DFT results

1. orthorhombic Ti<sub>3</sub>Sn: PET-OMat-S (machine-learned potential) (remark: without LO-TO splitting) highest phonon wavenumber at q = 0 (without LO–TO splitting) 265 cm⁻¹
2. delafossite CuAlO<sub>2</sub> (space group R-3m): MACE-MPA-0 (machine-learned potential) (remark: without LO-TO splitting) highest phonon wavenumber at q = 0 (without LO–TO splitting) 723 cm⁻¹; vs expt.: highest zone-centre phonon = 767.2 cm⁻¹ (rhombohedral delafossite, Raman spectroscopy)
3. β-Ga<sub>2</sub>O<sub>3</sub>: DFT-PBEsol (remark: without LO-TO splitting) highest phonon wavenumber at q = 0 (without LO–TO splitting) 734 cm⁻¹; vs expt.: highest zone-centre phonon = 766.7 cm⁻¹ (monoclinic beta, single crystal, 300 K, Raman scattering)
4. Mg5SSeTe3 (space group R3m): DFT-HSE06 (remark: without LO-TO splitting) highest phonon wavenumber at q = 0 (without LO–TO splitting) 371 cm⁻¹
5. cubic In<sub>4</sub>Sb<sub>3</sub>Bi (space group P-43m), biaxially strained by +4.5% in the (001) plane: DFT-r2SCAN (remark: without LO-TO splitting) highest phonon wavenumber at q = 0 (without LO–TO splitting) 159 cm⁻¹
6. cubic Ba<sub>2</sub>SnMnO<sub>6</sub> (space group Fm-3m): DFT-r2SCAN (remark: not the ground state; without LO-TO splitting) highest phonon wavenumber at q = 0 (without LO–TO splitting) 726 cm⁻¹
7. tetragonal HfNb<sub>2</sub>Mo (space group P4/mmm), applied [001]–[100] shear of +3%: DFT-HSE06 (remark: without LO-TO splitting) highest phonon wavenumber at q = 0 (without LO–TO splitting) 227 cm⁻¹
8. monoclinic Ca<sub>3</sub>CoC<sub>4</sub> (space group C2/m): DFT-HSE06 (remark: without LO-TO splitting) highest phonon wavenumber at q = 0 (without LO–TO splitting) 1678 cm⁻¹
9. hexagonal PCl<sub>3</sub> (space group P6<sub>3</sub>), P = 1.5 GPa: DFT (LDA) (remark: without LO-TO splitting) highest phonon wavenumber at q = 0 (without LO–TO splitting) 491 cm⁻¹
10. Hf4CN (space group Cmmm): SevenNet-0 (machine-learned potential) (remark: without LO-TO splitting) highest phonon wavenumber at q = 0 (without LO–TO splitting) 497 cm⁻¹
11. monoclinic ZrTiTe<sub>4</sub> (space group P2/m), uniaxial strain ∥ [001]: -1%: rVV10 (remark: without LO-TO splitting) highest phonon wavenumber at q = 0 (without LO–TO splitting) 231 cm⁻¹
12. Ba6Sr2MgCa3 (space group Imm2), +0.75% uniaxial strain along [100]: DFT-r2SCAN (remark: without LO-TO splitting) highest phonon wavenumber at q = 0 (without LO–TO splitting) 122 cm⁻¹
13. orthorhombic BeZn<sub>2</sub>S<sub>3</sub> (space group Imm2): PET-MAD-S 1.6 (machine-learned potential) (remark: without LO-TO splitting) highest phonon wavenumber at q = 0 (without LO–TO splitting) 550 cm⁻¹
14. rhombohedral Y<sub>6</sub>BiO<sub>12</sub> (space group R-3), biaxially strained by -1.5% in the (11-20) plane: DFT-r2SCAN (remark: without LO-TO splitting) highest phonon wavenumber at q = 0 (without LO–TO splitting) 649 cm⁻¹
15. AuNiIn (space group F-43m), on the lattice of AuAgIn: PET-OMat-S (machine-learned potential) (remark: without LO-TO splitting) highest phonon wavenumber at q = 0 (without LO–TO splitting) 108 cm⁻¹
16. zinc-blende AlSb, biaxially strained by -0.75% in the (110) plane: DFT-r2SCAN (remark: without LO-TO splitting) highest phonon wavenumber at q = 0 (without LO–TO splitting) 319 cm⁻¹; vs expt.: unstrained AlSb (F-43m): highest zone-centre phonon = 319 cm⁻¹ (infrared reststrahlen reflectivity)